First-principles data

PtCuAl4(1 0 0) (C2/m), thickness t = 6.7 Å
functional: HSE06
computed band gap: 0.00 eV

AgIn8 (I4/mmm), (100) surface, 4.9 Å film
functional: PBEsol
computed band gap: 0.00 eV

Mg2Cd3Te5 (C2), (100) surface, 5.1 Å film
functional: HSE03
computed band gap: 2.12 eV
experiment: Cd0.6Mg0.4Te (alloy, F-43m): band gap = 2.35 eV (film, 5 K)

Cd4MnS4Se(1 0 0) (I-4), thickness t = 9.2 Å
functional: HISS
computed band gap: 2.67 eV

Cd2HgS2Se (Imm2), (010) surface, 8.4 Å film
functional: HSEsol
computed band gap: 1.82 eV

ordered Hf0.8Ti0.2C, slab cut parallel to the (100) plane, thickness ≈ 7 Å, indexed as {310} in the underlying cubic cell, Ge substituted for the outermost C
functional: r²SCAN
computed band gap: 0.00 eV

PdAuSnBi (P3m1)
functional: SCAN+rVV10
computed band gap: 0.00 eV

CaZnTa2N2O4 (I-42m)
functional: r2SCAN50
computed band gap: 5.14 eV

PtFeO2, slab cut parallel to the (11-20) plane, slab thickness of about 8 Å, indexed in the ordered cell, Fe atoms nearest the surface replaced with Ni
functional: BEEF-vdW
computed band gap: 0.00 eV

TaMo2ReSe8 (Pmm2)
functional: HSE06+D3(BJ)
computed band gap: 0.00 eV

Fe2Pd8Ag (C2/m), (100) surface, 6.6 Å film
functional: HSE12
computed band gap: 0.00 eV

Zr2N2Te (P-3m1)
functional: HISS
computed band gap: 0.00 eV

ordered In0.5Ga0.5As, slab cut parallel to the (110) plane, film thickness ~8 Å
functional: r²SCAN
computed band gap: 1.34 eV

Cd2OSe(1 0 0) (Pnma), thickness t = 9.0 Å
functional: r²SCAN
computed band gap: 0.29 eV

YPdAs(11-20) (P6_3mc), thickness t = 4.3 Å
functional: HSE06
computed band gap: 1.49 eV

GdSI (Pmmn), 2D form, 1 ML
functional: HSE06+D3(BJ)
computed band gap: 3.50 eV

Mg3SeTe2 (Cm)
functional: GW (G₀W₀@r2SCAN)
computed band gap: 3.75 eV

Fe3Pt(10-10) (P6_3/mmc), thickness t = 11.2 Å
functional: HSE06
computed band gap: 0.00 eV

TiFeP(10-10) (P-62m), thickness t = 15.3 Å
functional: PBEsol
computed band gap: 0.00 eV

Ca2MgWN4 (Pmn21), (110) surface, 9.5 Å film
functional: HSE06
computed band gap: 2.87 eV

AuInTe2 (Pccm), 2D form, layer count 4
functional: HSE06+D3
computed band gap: 1.60 eV

Mg4ZrAg5 (P4/mmm)
functional: HSE06
computed band gap: 0.00 eV

PtTe5(1 0 0) (P2/m), thickness t = 20.4 Å
functional: HISS
computed band gap: 0.00 eV

ordered CuCNSe0.5S0.5 (Cm)
functional: TASK
computed band gap: 2.79 eV